Calculated properties

crystal  space group  case  experimental value  functional  volume [A^3/atom]
KNbS₃  No. 160  -  -  PBE  24.1
rock-salt TiC  -  external pressure of 12 GPa  TiC (Fm-3m) at ambient pressure: volume = 10.13 Å³/atom (diffraction)  rSCAN  9.7
3R-MoS2  R3m  -  volume = 17.61 Å³/atom (diffraction)  PBE+D3(BJ)  17.2
GaAl₂N₃  No. 8  +3.6% (001) biaxial strain  -  CHGNet 0.3.0 (machine-learned potential)  11.3
Y₃C₂Br  No. 164  -  -  optB88-vdW  19.6
CdZnSSe  No. 160  -  -  PBEsol  23.5
Zr₄W₃N₇  No. 12  -  -  r2SCAN  11.4
Sr4ZrTi3O12  Pmmm  at 4 GPa  -  PBEsol  12.1
Ge₂Si  No. 156  -  -  PBEsol  21.9
hcp Cu  -  under uniaxial strain of +2% in the [112̄0] direction  unstrained Cu (Fm-3m): volume = 11.49 Å³/atom (180 K, diffraction)  GFN1-xTB (tight binding)  14.1
MnFeSe₂  No. 164  under uniaxial strain of -1.6% in the [0001] direction  -  PBE  16.5
Ga₄AlPAs₄  No. 160  -2% (0001) biaxial strain  -  SevenNet-0+D3(BJ) (machine-learned potential)  21.7